Calculated properties

[r2SCAN+rVV10] BiSb3Te6 (R3m, no. 160): magnetic moment = 0.00 μB/atom
[DFT (r2SCAN)] Ru7Pa3P4 (C2/m, no. 12): volume = 15.8 Å³/atom
[DFT (r2SCAN)] (01-13)-oriented La2BaO2 surface (P-3m1, no. 164): surface energy = 0.48 J/m2
[r2SCAN, for the best-conducting or the mean polarisation] Sc4GeS2 (Pnma, no. 62) (remark: above a zero of ε1 at 1.86 eV that is too damped to count): energy of the lowest plasmon for the best-conducting or the mean polarisation = 17.67 eV
[DFT (r2SCAN)] Ca2Pd3Sb4 (I4/mmm): formation energy = -0.77 eV/atom
[HSEsol] spinel magnesium indium sulfide: magnetic moment = 0.00 μB/atom
[r2SCAN+rVV10] (110)-oriented Ga2SiS surface (I-42d, no. 122): surface energy = 0.89 J/m2
[DFT (r2SCAN)] InAl3N4 (Cm): volume = 11.6 Å³/atom
[DFT (r2SCAN)] AgInS2 (AIS) (Pna21, no. 33), (110)-oriented surface: surface energy = 0.43 J/m2
[DFT (r2SCAN)] Ta2Nb3Mo2 (R-3m), (10-14) surface: surface energy = 2.83 J/m2
[DFT (r2SCAN)] (331)-oriented AlPtY4 surface (F-43m, no. 216): surface energy = 1.22 J/m2
[r2SCAN+U+rVV10] Sr4Cu2O7 (P21/c): calculated least direct gap = 1.17 eV
[r2SCAN0] Na2SnF6 (sodium hexafluorostannate) (P42/mnm, no. 136): static dielectric constant = 4.3
[DFT (r2SCAN)] (20-1)-oriented monoclinic Pt3Si surface: work function = 5.46 eV
[DFT (r2SCAN)] Ti4S (P2/c, no. 13): bulk modulus = 118 GPa
[Meep, on PBEsol] Tm3Ru2Ge3 (Cmcm), gap: HSE06, wavelength: 365, period: 100, width: 30, height: 150: wire-grid extinction ratio at 365 nm = 29.5 dB, wire-grid transmittance at 365 nm = 65 %
[HSE06+D3] TiGeTe4 (Cmc21): calculated least direct gap = 0.70 eV, density = 6.82 g/cm³, energy above competing phases = -8 meV/atom
[DFT (r2SCAN)] Co4MnVSi2 (R-3m, no. 166): mean screening shift of Co 2p3/2 = 0.01 eV
[DFT (r2SCAN)] CoAgSr2N2 (Pmmm, no. 47) (remark: without scattering by spins): lattice thermal conductivity along a at 300 K by the Boltzmann equation in r2SCAN = 20.17 W/(m K), lattice thermal conductivity along b at 300 K by the Boltzmann equation in r2SCAN = 7.89 W/(m K), lattice thermal conductivity along c at 300 K by the Boltzmann equation in r2SCAN = 2.97 W/(m K), mean lattice thermal conductivity with one isotope of each element at 300 K by the Boltzmann equation in r2SCAN = 10.38 W/(m K), lattice thermal conductivity in its best direction at 300 K by the Boltzmann equation in r2SCAN = 20.17 W/(m K)
[hybrid DFT (HSE06)] Pb2MoO5 (dilead molybdate) (C2/m, no. 12): calculated band gap = 4.08 eV [measured: band gap 4.25 eV (single crystal, optical absorption edge)]
[r2SCAN+rVV10] CaAs2P (P-1, no. 2): formation energy = -0.69 eV/atom
[Boltzmann equation in r2SCAN+U] Mn2Sr2O5 (Pbam, no. 55): share of the lattice thermal conductivity that is tunnelling between modes at 300 K by the Boltzmann equation in r2SCAN+U = 8.57 %, mean width of the phonons, as a share of their frequency, at 300 K by the Boltzmann equation in r2SCAN+U = 2.13 %
[DFT (r2SCAN)] (131)-oriented VTa2C3 surface (C2/m, no. 12): work function = 3.78 eV
[r2SCAN+rVV10] AuSe4S2Br2 (P-1), (121) surface: surface energy = 0.23 J/m2